{"compound": "C4H8N10O8", "space_group": "P-1", "method": "HSE06+D3(BJ)", "remark": "doubtful: the cell isn't fully relaxed", "electron effective mass [m_e]": 4.61}
{"compound": "RbCo3O6", "space_group": "C2/m", "system": "+2% biaxial strain in (010), no Poisson relaxation", "method": "BEEF-vdW", "computed band gap [eV]": 0.00}
{"compound": "orthorhombic BeSiN2", "space_group": "Pna21", "system": "-1.6% [010] uniaxial strain", "expt.": "unstrained BeSiN2 (Pna21): volume = 8.36 Å³/atom (diffraction)", "method": "GGA-PBEsol", "volume [Å³/atom]": 8.3}
{"compound": "CSi3", "space_group": "P-4m2", "method": "RPA@r²SCAN", "formation energy [eV/atom]": 0.18}
{"compound": "Mg2Hg3S5", "space_group": "I-4m2", "method": "PET-OMAD-S (machine-learned potential)", "volume [Å³/atom]": 24.1}
{"compound": "C7H10O5", "space_group": "P21", "system": "under 6 GPa", "method": "rVV10", "remark": "without LO-TO splitting", "highest zone-center phonon [cm-1]": 3131}
{"compound": "Mg3Y3PtAgAl", "space_group": "P-6", "method": "MACE-MPA-0 (machine-learned potential)", "remark": "without LO-TO splitting", "highest zone-center phonon [cm-1]": 249}
{"compound": "VTe3", "space_group": "Cmcm", "system": "under 2 GPa", "method": "PBEsol+DMFT", "largest lasting moment of a d shell in the paramagnet [μB]": 0.260, "largest instantaneous moment of a d shell [μB]": 1.935, "mass enhancement of the quasiparticles": 1.206}
{"compound": "Ge2Si", "space_group": "I4/mcm", "method": "AM05", "remark": "doubtful: it includes the strain energy of another functional's geometry", "formation energy [eV/atom]": 0.31}
{"compound": "Ag2Cr2TiSe6", "space_group": "P-31m", "method": "GGA-PBEsol", "lattice constant a [Å]": 6.260, "lattice constant c [Å]": 6.494, "density [g/cm³]": 6.341, "mean distance to the nearest neighbour [Å]": 2.574}
{"compound": "Ca3WO6", "space_group": "Fm-3m", "method": "r²SCAN", "remark": "doubtful", "hole mass (harmonic mean over directions) [m_e]": 1.528}
{"compound": "UPSe", "space_group": "P4/nmm", "method": "HSE", "formation energy [eV/atom]": -1.47}
{"compound": "Ag3P11", "space_group": "Cm", "system": "+2% equibiaxial strain in (100)", "method": "r²SCAN", "strain normal to the (100) plane [%]": -0.957}
{"compound": "NiCoSi", "space_group": "P4/nmm", "method": "GGA-PBEsol", "density [g/cm³]": 7.230, "mean distance to the nearest neighbour [Å]": 2.240, "lattice constant a [Å]": 3.400, "lattice constant c [Å]": 5.789, "mean distance from the Ni site to its 9 nearest neighbours [Å]": 2.540}
{"compound": "NbW3S4Se4", "space_group": "Imm2", "method": "PET-OMat-S (machine-learned potential)", "remark": "doubtful: it includes the strain energy of another functional's geometry", "formation energy [eV/atom]": -0.74}
{"compound": "C4H14I2CoN2O6", "space_group": "P21/c", "method": "WC", "remark": "doubtful", "hole mass (harmonic mean over directions) [m_e]": 4.751}